compound  case  method  electron-phonon interaction constant λ  experiment
β-tin  mu star: 0.09  linear response in PBEsol  0.76  electron–phonon coupling constant = 0.72 (inversion of superconducting tunnelling spectra)